When NiPt in Pm-3m, no. 221 is calculated with PBE, the volume is 13 Å³/atom. We ran PBE+U on Cs3CuCrO4 in Amm2, no. 38 and found that its lattice constant a is 11.34 Å, its lattice constant b is 6.617 Å and its lattice constant c is 10.57 Å. We ran PBEsol on AlScN2 in P3m1 and found that its volume is 10 Å³/atom. We ran r2SCAN on Ti2N in R-3m and found that its density of states within about 0.2 eV of the Fermi level is 0.807 states/eV per atom and its mean Fermi velocity is 3.047 10⁵ m/s. We ran PBEsol on 3R-AgInO2 ((0001) plane strained biaxially by -1%) and found that its volume is 14 Å³/atom. Experiment gives unstrained AgInO2 (R-3m) a volume of 14.63 Å³/atom (diffraction). We ran PBEsol on BiScO3 in P4mm (remark: without LO-TO splitting) and found that its highest zone-center phonon frequency is 606 cm-1. We ran LDA on SrCaPb2O6 in I-42m, no. 121 and found that its density is 7.645 g/cm³, its mean distance to the nearest neighbour is 2.203 Å, its lattice constant a is 5.721 Å, its lattice constant c is 8.469 Å and its mean distance from the Pb site to its 6 nearest neighbours is 2.130 Å. We ran MS2 on CuBiSCl2 in Cmcm, no. 63 (remark: doubtful: it includes the strain energy of another functional's geometry) and found that its formation energy is -0.6 eV/atom. We ran PW91 on MnFeGe4 in I422, no. 97 ((100) plane strained biaxially by -1%) and found that its density of states within about 0.2 eV of the Fermi level is 0.520 states/eV per atom. We ran PBE on WNb2C3 in P-3m1, no. 164 (+2% biaxial strain parallel to (0001), zero out-of-plane strain) and found that its density of states within about 0.2 eV of the Fermi level is 0.428 states/eV per atom and its mean in-plane stress, positive in tension is 13.71 GPa. When Ni6AuCu2Sn3 in Immm, no. 71 ((100) plane strained biaxially by +2%) is calculated with PBEsol, the calculated band gap is 0.0 eV. We ran PBE on AuCuSn2 in Pnnm, no. 58 (under uniaxial strain of +2% in the [010] direction) and found that its volume is 22 Å³/atom.